Computed values

cuprite (red copper oxide), +3% axial strain along [111] at fixed cross-section; PBEsol; mean distance to the closest neighbouring atom: 1.851 Å; smallest first-neighbour distance of oxygen: 1.850 Å; largest O–ligand distance in the first coordination shell: 1.855 Å
H₂SnMoO₆ in R-3; r2SCAN; theoretical min. direct gap: 2.248 eV
ZnMnCd₂Te₄ in Cm; PBEsol; magnetic moment: 0.62 μB per atom
ordered Si₀.₅Ge₀.₅ in P3m1, applied [1-100]–[0001] shear of +0.75%; LDA (remark: doubtful: the gap is so narrow that the bands may be inverted); directionally averaged hole effective mass (harmonic mean): 0.141 m0
ζ-Zn₁₃Fe, applied [100]–[010] shear of +3%; PET-OMat-S (machine-learned potential); E(ε) − E(0): 1.861 meV/atom; tangential stress: 1.381 GPa
titanium monosilicide in Cmmm; LDA; a: 3.592 Å; b-axis lattice constant: 4.072 Å; unit-cell parameter c: 3.771 Å; ρ_calc: 4.572 g/cm^3; mean distance to the closest neighbouring atom: 2.604 Å; vs measured: TiSi (Pnma): density = 4.21 g/cm³ (X-ray)
ordered InTe₀.₅Se₀.₅, freestanding sheet, uniaxial strain εyy = +1%, y in-plane and ⊥ shortest lattice vector; SevenNet-l3i5 (machine-learned potential) (remark: without LO-TO splitting); highest Γ-point phonon frequency: 193 cm⁻¹
ordered Na₀.₈Li₀.₂Br in I4/mmm; PBE; me*: 0.33 m0
titanium disilicide in Fm-3m; PW91; D(E) averaged from about 0.2 eV below to about 0.2 eV above EF: 1.093 states/eV per atom; mean Fermi speed: 3.541 10⁵ m/s
ZnMnS₂ in Cm, ε_biax = +0.5% in the (001) plane; HSE06; max. atomic spin moment ms: 4.212 Bohr magnetons
Al3P2Sb in P3m1; PBEsol; lowest Γ-point phonon frequency excluding acoustic modes (imaginary reported as negative): 58.38 cm⁻¹
cubic perovskite strontium tin oxide; WC (remark: doubtful); directionally averaged hole effective mass (harmonic mean): 1.008 m0
Al₄Ni₃Co in Im-3m, ε_biax = -1% in the (001) plane; SevenNet-0 (machine-learned potential); E(ε) − E(0): 0.690 meV/atom; mean in-plane stress σ∥ (positive = tensile): -0.915 GPa
ordered W₀.₂₅Mo₀.₇₅S₀.₅Te₁.₅ in Imm2, -2.25% strain applied along the [100] axis; rev-vdW-DF2; theoretical min. direct gap: 0.587 eV
ordered Mg₀.₂₅Zn₀.₇₅O in Pmm2, +0.8% strain applied along the [100] axis; PBE+U; volume per atom: 11.5 Å³/atom
alpha-caesium lead bromide, ε_biax = +1.5% in the (001) plane; AM05; me*: 0.22 m0
Li4AuCuSb2 in R3m, +2% biaxial strain in the (0001) plane; PBEsol (remark: without LO-TO splitting); highest Γ-point phonon frequency: 387 cm⁻¹
GeZr2O6 in I4/mmm; revPBE (remark: doubtful); D(E) averaged from about 0.2 eV below to about 0.2 eV above EF: 0.014 states/eV per atom
beta-cobalt metal, ferromagnetic; LDA; magnetic moment: 1.60 μB per atom; vs measured: Co (fcc, Fm-3m): saturation moment per atom = 1.75 μB (0 K)
ordered W₀.₅Mo₀.₅Si₂ in Cmme, ε_biax = +2% in the (010) plane; TPSS; volume per atom: 13.8 Å³/atom
ordered CuAl₀.₅Ga₀.₅O₂ in Imm2; r²SCAN+D4 (remark: doubtful); directionally averaged hole effective mass (harmonic mean): 4.181 m0
GdGaAl2O6 in R3; MACE-MPA-0+D3(BJ) (machine-learned potential) (remark: without LO-TO splitting); highest Γ-point phonon frequency: 728 cm⁻¹
ordered In₀.₂Ga₀.₆Al₀.₂Sb in Imm2, ε_biax = +1.2% in the (001) plane; PBE; largest In–ligand distance in the first coordination shell: 2.841 Å; strain along the (001) plane normal: -1.153 %
InN in F-43m, +3% biaxial strain in the (111) plane; PBEsol (remark: without LO-TO splitting); highest Γ-point phonon frequency: 434 cm⁻¹; vs measured: InN (F-43m): highest zone-centre phonon = 457 cm⁻¹ (film, Raman scattering)
ordered AlP₀.₂₅As₀.₇₅ in Pmm2, ε_biax = +2.25% in the (001) plane; r2SCAN; me*: 0.34 m0
In3AlP4 in P-43m, -2.4% biaxial strain in the (001) plane; PBE; volume per atom: 24.4 Å³/atom
argutite (germanium(IV) oxide); HSE06@PBE; theoretical band-gap energy: 2.96 eV; vs measured: band gap = 4.6 eV (rutile)
ordered W₀.₄Mo₀.₆N in P-6m2, +2.4% axial strain along [0001] at fixed cross-section; PBE; mean distance to the closest neighbouring atom: 2.193 Å; smallest first-neighbour distance of nitrogen: 2.167 Å; largest N–ligand distance in the first coordination shell: 2.287 Å
VWS₂Se₂ in P3m1; PET-OMat-S (machine-learned potential) (remark: doubtful: it includes the strain energy of another functional's geometry); E_f: -0.72 eV per atom
K2SbNbO6 in Pmm2, -3% biaxial strain in the (100) plane; PBEsol (remark: doubtful); directionally averaged hole effective mass (harmonic mean): 1.151 m0
strontium zirconium trioxide in Cm, fixed CaZrO₃ cell; vdW-DF2; theoretical min. direct gap: 3.141 eV
ordered Mg₂Si₀.₅Ge₀.₅ in R-3m, ε_biax = +1.6% in the (0001) plane; PBE; lowest Γ-point phonon frequency excluding acoustic modes (imaginary reported as negative): 92.81 cm⁻¹